DFT results

formula & symmetry & experiment & method & result \\
\hline
t-ZrO$_{2}$ & - & band gap 5.8 eV (tetragonal) & DD-r2SCANH with spin-orbit coupling & computed bandgap energy 6.39 eV \\
ordered ZnTe$_{0.25}$S$_{0.75}$ & P-43m & - & r2SCAN & density 4.65 g/cm3; cohesive energy E$_{c}$ 2.95 eV atom⁻¹ \\
Cs2GeO3 & Cmcm & - & r2SCAN+rVV10 & frequency of the lowest-lying optic mode at the zone centre 60 cm-1; ω$_{max}$(Γ) with LO–TO splitting 850 cm-1 \\
NaZn$_{2}$ScO$_{4}$ & P-3m1 & - & HSE06 & net magnetic moment μ 0.00 Bohr magnetons per atom \\
Mo$_{5}$SiB$_{2}$ & I4/mcm & volume 12.47 Å³/atom (diffraction) & r2SCAN & V/N 12.6 Å3/atom \\
InTeI & P3m1 & - & an optimally tuned hybrid with spin-orbit coupling & computed bandgap energy 2.17 eV \\
CaFeO2 & P-4m2 & - & HSE06 & computed bandgap energy 2.14 eV \\
TaNb2Ge & P42/mmc & - & r2SCAN & computed bandgap energy 0.00 eV \\